- Si4Ge3C (P-43m): r²SCAN total density of states (TDOS) at E_F 0.028 states/eV per atom
- Mg3ZnO4 (R-3m), -0.75% biaxial strain in the (10-10) plane: GGA-PBEsol volume 9 Å³ per atom
- GeSn2C2 (Imm2), at 1 GPa: DFT-LDA volume 17 Å³ per atom
- delafossite AuAlO2 (R-3m): SevenNet-l3i5 (machine-learned potential) (remark: without LO-TO splitting) highest optical phonon frequency at Γ 594 cm^-1
- Tl2InScF6 (Fm-3m): vdW-DF-C09 (remark: doubtful: it includes the strain energy of another functional's geometry) formation energy per atom -2.8 eV per atom
- TiNi3GeSi3 (Pm), +1.5% biaxial strain in the (001) plane: PET-OMat-S (machine-learned potential) (remark: doubtful: it relaxed to a cell whose proportions differ from the given one's by over 8%) E(ε) − E(0) 2.106 meV per atom, mean in-plane stress σ_∥ (positive = tensile) 1.558 GPa
- In3PAs2 (Imm2): GFN1-xTB (tight binding) ΔE relative to the C2 ordered structure (50% unlike pairs) -0.806 meV per atom
- defect chalcopyrite HgAl2Se4, -1.5% biaxial strain in the (110) plane: MACE-MPA-0 (machine-learned potential) volume 26 Å³ per atom [lab value: unstrained HgAl2Se4 (I-4): volume = 24.99 Å³/atom (diffraction)]
- WMnS2Se2 (P3m1): DFT-LDA (remark: doubtful: it includes the strain energy of another functional's geometry) formation energy per atom -0.6 eV per atom
- Cd4SSeTe2 (P-42m): DFT-LDA volume 30 Å³ per atom
- GaBNP (P-6m2), +2.4% biaxial strain in the (0001) plane, other dimensions held: PBE+D3(BJ) ⟨d_NN⟩ 1.891 Å, shortest center-to-vertex distance in the P coordination polyhedron 1.891 Å, first-shell P bond distance (max.) 1.891 Å
- 1T-TiS2 (P-3m1), +2% biaxial strain in the (0001) plane, other dimensions held: DFT-LDA (remark: without LO-TO splitting) highest optical phonon frequency at Γ 368 cm^-1
- 6H-SiC (P6_3mc), +1.5% biaxial strain in the (0001) plane, other dimensions held: GGA-PBE total (electronic + ionic) dielectric constant 11 [lab value: unstrained SiC (6H, P63mc): static permittivity = 10 (300 K)]
- CdZnO2 (R3m), +3% biaxial strain in the (10-10) plane: PET-MAD-S 1.6 (machine-learned potential) E(ε) − E(0) 10.78 meV per atom, mean in-plane stress σ_∥ (positive = tensile) 4.234 GPa
- SnGe6C (P3m1), +2% uniaxial strain along [0001]: rev-vdW-DF2 density of states within about 0.2 eV of the Fermi energy 0.063 states/eV per atom
- Cs2Pt (P6_3/mmc): HSE computed minimum direct band gap 2.644 eV
- Si6Ge5Sn (P3m1), -2% uniaxial strain along [0001]: PET-OMat-S (machine-learned potential) E(ε) − E(0) 3.934 meV per atom, σ (uniaxial, tension positive) -2.721 GPa
- CdMg2ZnS3Se (Cm): GGA-PBEsol computed minimum direct band gap 1.979 eV
- GaAl6Sb7 (I-4m2), +0.5% biaxial strain in the (001) plane: GGA-PBE direction-averaged hole mass m_h (harmonic mean) 0.156 m_0
- EuPbHfTiO6 (F-43m): LAK maximum local spin moment 6.445 Bohr magnetons
- ZrS2, nanosheet, +4% uniaxial strain along a shortest lattice vector, other dimensions held: r²SCAN E(ε) − E(0) 14.68 meV per atom, uniaxial stress (tension positive) 2.935 N/m
- Zn2STe (P3m1): PET-OMat-S+D3(BJ) (machine-learned potential) G_H 22.47 GPa, Hill-averaged Young's modulus 59.86 GPa, C11 93.43 GPa, C12 48.90 GPa, C13 33.64 GPa, C33 115.4 GPa
- NaLiSb2F12 (R-3m): PET-OMat-S (machine-learned potential) volume 17 Å³ per atom
- Zn2SSe (P-4m2), +1.5% biaxial strain in the (110) plane, other dimensions held: PBE+D3(BJ) direction-averaged hole mass m_h (harmonic mean) 0.315 m_0, E(ε) − E(0) 4.207 meV per atom, mean in-plane stress σ_∥ (positive = tensile) 2.139 GPa
- SiO2 (C2/c), -0.75% biaxial strain in the (001) plane: PBE+D3 computed E_gap 5.8 eV [lab value: unstrained SiO2 (quartz, P3121): band gap = 9.0 eV (approximate)]
- YRu3SnSi (P-6m2), +3.6% biaxial strain in the (0001) plane, other dimensions held: RPBE net magnetization 0.1 Bohr magnetons per atom
- phenacite-type Ge3N4, +3% biaxial strain in the (0001) plane, other dimensions held: PW91 effective mass of electrons 0.20 m_0
- TaWSSe3 (P3m1), -2% uniaxial strain along [11-20]: PBE+D3(BJ) average lateral strain 0.349 %
- thortveitite-type Cd2As2O7: GGA-PBE formation energy per atom -1.2 eV per atom
- Co2IrNiAs2 (P-62m), -2% biaxial strain in the (0001) plane: GGA-PBE net magnetization 0.2 Bohr magnetons per atom
- AlTaN2O (C2/m): GGA-PBEsol shortest center-to-vertex distance in the O coordination polyhedron 1.968 Å, first-shell O bond distance (max.) 1.968 Å
- FeSi-type RuSi, +1.5% biaxial strain in the (001) plane, other dimensions held: r²SCAN minimum optical phonon frequency ω_min at the Γ point (imaginary modes negative) 162.7 cm^-1